{"compound": "TaVN2", "space_group": "No. 187", "system": "+1.2% (10-10) biaxial strain", "method": "WC", "theoretical band gap [eV]": 0.00}
{"compound": "GaAlPAs", "space_group": "No. 156", "method": "PBEsol", "remark": "doubtful", "static dielectric constant": 12.5}
{"compound": "SnSi3C4", "space_group": "No. 156", "system": "+2% (0001) biaxial strain", "method": "PET-OMat-S (machine-learned potential)", "energy relative to the unstrained cell [meV/atom]": 12.27, "mean in-plane stress, positive in tension [GPa]": 8.011}
{"compound": "CdZnSSe", "space_group": "No. 25", "system": "under biaxial strain of +2% in the (010) plane, other dimensions fixed", "method": "SevenNet-l3i5 (machine-learned potential)", "energy relative to the unstrained cell [meV/atom]": 7.369, "mean in-plane stress, positive in tension [GPa]": 2.279}
{"compound": "MgCu3O4", "space_group": "No. 99", "method": "rev-vdW-DF2", "volume [Å³/atom]": 12.3}
{"compound": "In3TeSeS", "space_group": "No. 8", "system": "at 1.5 GPa", "method": "PBE+D3(BJ)", "hole mass (harmonic mean over directions) [m_e]": 0.259}
{"compound": "CdZnTe2", "space_group": "No. 156", "system": "+1.5% (0001) biaxial strain", "method": "mBJ", "hole mass (harmonic mean over directions) [m_e]": 0.375}
{"compound": "rutile HfO2", "method": "AM05", "theoretical smallest direct gap [eV]": 3.901, "measured": "HfO2 (phase not stated): smallest direct gap = 5.9 eV"}
{"compound": "SnO", "space_group": "No. 129", "system": "cell parameters taken from PbO", "method": "r2SCAN+rVV10", "elastic constant C33 [GPa]": 12.16, "elastic constant C44 [GPa]": 18.28, "Poisson's ratio (Hill average)": 0.113}
{"compound": "Te", "space_group": "No. 221", "method": "PBE", "density of states within about 0.2 eV of the Fermi level [states/eV per atom]": 0.572, "mean Fermi velocity [10⁵ m/s]": 15.57}
{"compound": "In5Al2P5Sb2", "space_group": "No. 160", "system": "cell parameters taken from In5Al2As5Sb2", "method": "r2SCAN", "mean distance to the nearest neighbour [Å]": 2.571, "mean distance from the P site to its 4 nearest neighbours [Å]": 2.606}
{"compound": "ScGaAl2N4", "space_group": "No. 8", "system": "at 10 GPa", "method": "SevenNet-l3i5 (machine-learned potential)", "volume [Å³/atom]": 11.3}
{"compound": "LaFeTi2O6", "space_group": "I-42m", "method": "PBE+U", "density of states within about 0.2 eV of the Fermi level [states/eV per atom]": 0.379, "spin polarisation near the Fermi level [%]": -11.05, "largest spin moment on one atom [μB]": 3.622}
{"compound": "ThRu2Si2", "space_group": "I4/mmm", "method": "AM05", "theoretical band gap [eV]": 0.00}
{"compound": "SnSiO4", "space_group": "No. 113", "system": "cell parameters taken from SnGeO4", "method": "r2SCAN", "electron effective mass [m_e]": 0.25}
{"compound": "Ni", "space_group": "No. 194", "system": "FM", "method": "r2SCAN", "density of states at the Fermi level [states/eV per atom]": 1.302, "mean Fermi velocity [10⁵ m/s]": 2.619, "spin polarisation near the Fermi level [%]": -77.00, "largest spin moment on one atom [μB]": 0.735, "measured": "Ni (Fm-3m): ordered moment = 0.6 μB (for Ni, reduced to saturation at 0 K)"}
{"compound": "SiGe", "space_group": "No. 156", "method": "PBEsol", "density [g/cm³]": 3.902, "mean distance to the nearest neighbour [Å]": 2.404, "lattice constant a [Å]": 3.923, "lattice constant c [Å]": 16.08, "mean distance from the Ge site to its 4 nearest neighbours [Å]": 2.405}
{"compound": "CuPt-ordered In2PAs", "method": "PBEsol", "volume [Å³/atom]": 26.8}
{"compound": "K2CaTiO4", "space_group": "No. 25", "method": "PBEsol", "formation energy [eV/atom]": -2.32}
{"compound": "PbBiSbTe4", "space_group": "No. 119", "method": "GFN1-xTB (tight binding)", "volume [Å³/atom]": 31.1}
{"compound": "Sr2TiNbO6", "space_group": "I4/m", "method": "r2SCAN+rVV10", "density of states within about 0.2 eV of the Fermi level [states/eV per atom]": 0.215}
{"compound": "CaPbTi2O6", "space_group": "No. 25", "method": "PBEsol", "remark": "doubtful", "hole mass (harmonic mean over directions) [m_e]": 1.394}
{"compound": "Ga2PAs", "space_group": "No. 156", "method": "r2SCAN", "volume [Å³/atom]": 21.5}
{"compound": "CuSe", "space_group": "No. 129", "system": "+0.8% (001) biaxial strain", "method": "PBE+D3(BJ)", "lattice constant a [Å]": 3.739, "lattice constant c [Å]": 5.202, "density [g/cm³]": 6.509, "mean distance to the nearest neighbour [Å]": 2.426, "shortest distance from Cu to its first shell of neighbours [Å]": 2.426, "longest distance from Cu to its first shell of neighbours [Å]": 2.644, "measured": "unstrained CuSe (klockmannite (α), P63/mmc): density = 5.99 g/cm³"}
{"compound": "Sc2Al3B3N8", "space_group": "Pm", "method": "r2SCAN", "hole mass (harmonic mean over directions) [m_e]": 1.364}
{"compound": "CuAl5S8", "space_group": "F-43m", "method": "AM05", "volume [Å³/atom]": 17.7}
{"compound": "VOBr", "system": "sheet, +1.5% biaxial strain in its plane", "method": "BLYP", "magnetic moment [μB/atom]": 0.67}
{"compound": "double perovskite Ba2CaIrO6", "system": "[001] axis strained uniaxially by +2.4%", "method": "PBEsol", "remark": "not the ground state; doubtful", "density of states within about 0.2 eV of the Fermi level [states/eV per atom]": 0.480, "spin polarisation near the Fermi level [%]": 19.10}
{"compound": "RbAgF3", "space_group": "No. 221", "method": "r2SCAN", "lowest optical phonon at the zone centre (negative if imaginary) [cm⁻¹]": 78.24}
{"compound": "cubic VFeSb", "method": "PBEsol", "formation energy [eV/atom]": -0.27}
{"compound": "TiBiFe2O6", "space_group": "R3", "system": "-2.4% uniaxial strain along [0001]", "method": "MACE-MPA-0 (machine-learned potential)", "volume [Å³/atom]": 12.1}
{"compound": "Hf2SSe2Te", "space_group": "No. 156", "system": "[11-20]–[0001] shear strain: +2.25%", "method": "r2SCAN+D3(BJ)", "mean distance to the nearest neighbour [Å]": 2.659, "shortest distance from Hf to its first shell of neighbours [Å]": 2.558, "longest distance from Hf to its first shell of neighbours [Å]": 2.869}